{"formula": "ScHfGaGe3", "sg": "Amm2", "xc": "r2SCAN meta-GGA", "incompressibility [GPa]": 101}
{"formula": "Cu2GaAlSe4", "sg": "I-4", "xc": "r2SCAN meta-GGA", "incompressibility [GPa]": 71}
{"formula": "Li₂Cu₃Ge", "sg": "R3̄m, rhombohedral", "xc": "r2SCAN meta-GGA", "incompressibility [GPa]": 83}
{"formula": "baddeleyite-type ScOF", "xc": "r2SCAN meta-GGA", "incompressibility [GPa]": 156}
{"formula": "SrCuF4", "sg": "I4/mcm", "xc": "r2SCAN meta-GGA", "incompressibility [GPa]": 74}
{"formula": "ZrTi2", "sg": "P6/mmm", "xc": "r2SCAN meta-GGA", "incompressibility [GPa]": 96}
{"formula": "tetragonal BaO₂", "sg": "I4/mmm, tetragonal", "xc": "r2SCAN+rVV10", "incompressibility [GPa]": 82, "measured": "bulk modulus 105 GPa"}
{"formula": "AuPb₃", "sg": "I4̄2m, tetragonal", "xc": "r2SCAN meta-GGA", "incompressibility [GPa]": 54}
{"formula": "K₂CuSb", "sg": "Cmcm, orthorhombic", "xc": "r2SCAN meta-GGA", "incompressibility [GPa]": 20}
{"formula": "NaHf₄N₅", "sg": "Immm, orthorhombic", "xc": "r2SCAN meta-GGA", "incompressibility [GPa]": 230}
{"formula": "CsTlO2", "sg": "P63/mmc", "xc": "r2SCAN meta-GGA", "incompressibility [GPa]": 80}
{"formula": "Nb₆GeC₃", "sg": "P2₁/m, monoclinic", "xc": "r2SCAN meta-GGA", "incompressibility [GPa]": 231}
{"formula": "Ti₄GaC₃", "sg": "P6₃/mmc, hexagonal", "xc": "r2SCAN meta-GGA", "incompressibility [GPa]": 187}
{"formula": "HgBiSb", "sg": "Cm, monoclinic", "xc": "DFT (PBEsol)", "incompressibility [GPa]": 39}
{"formula": "Sr₂Rh₃Zn", "sg": "R3̄m, rhombohedral", "xc": "r2SCAN meta-GGA", "incompressibility [GPa]": 100}
{"formula": "NaCl-type GaTe", "xc": "r2SCAN+rVV10", "incompressibility [GPa]": 57, "measured": "GaTe (C2/m): bulk modulus 30 GPa (lattice constants under pressure)"}
{"formula": "MnAsO4", "sg": "P21/c", "xc": "r2SCAN+U", "incompressibility [GPa]": 73}
{"formula": "Sr₃Al₂As₄", "sg": "C2/c, monoclinic", "xc": "r2SCAN+rVV10", "incompressibility [GPa]": 51}
{"formula": "ScRu₄Ga₃", "sg": "Im3̄m, cubic", "xc": "r2SCAN meta-GGA", "incompressibility [GPa]": 205}
{"formula": "CdGe₂I₆", "sg": "P3̄1m, trigonal", "xc": "r2SCAN+rVV10", "incompressibility [GPa]": 18}
{"formula": "YSb₃Se₆", "sg": "P2₁/m, monoclinic", "xc": "r2SCAN+rVV10", "incompressibility [GPa]": 33}
{"formula": "Sc8N5", "sg": "R-3m", "xc": "r2SCAN meta-GGA", "incompressibility [GPa]": 123}
{"formula": "Sr₂ZrNb₄O₉", "sg": "P4/mmm, tetragonal", "xc": "r2SCAN meta-GGA", "incompressibility [GPa]": 191}
{"formula": "Ca₂YSbO₆", "sg": "P2₁/c, monoclinic", "xc": "r2SCAN meta-GGA", "incompressibility [GPa]": 149}
{"formula": "Ni2Ge", "sg": "Pnma", "xc": "r2SCAN meta-GGA", "incompressibility [GPa]": 185}
{"formula": "CaCdO₂", "sg": "P4/mmm, tetragonal", "xc": "r2SCAN meta-GGA", "incompressibility [GPa]": 131}
{"formula": "Ba₆PtAu", "sg": "P3̄1c, trigonal", "xc": "r2SCAN meta-GGA", "incompressibility [GPa]": 14}
{"formula": "SrZrGe₂O₇", "sg": "C2, monoclinic", "xc": "r2SCAN meta-GGA", "incompressibility [GPa]": 119}
{"formula": "TiZnAl₂", "sg": "P4/mmm, tetragonal", "xc": "r2SCAN meta-GGA", "incompressibility [GPa]": 117}
{"formula": "La₄N₃H", "sg": "R3̄m, rhombohedral", "xc": "r2SCAN meta-GGA", "incompressibility [GPa]": 88}
{"formula": "HfAu2Zn", "sg": "Fm-3m", "xc": "r2SCAN meta-GGA", "incompressibility [GPa]": 154}
{"formula": "NbPt₂", "sg": "Immm, orthorhombic", "xc": "r2SCAN meta-GGA", "incompressibility [GPa]": 264}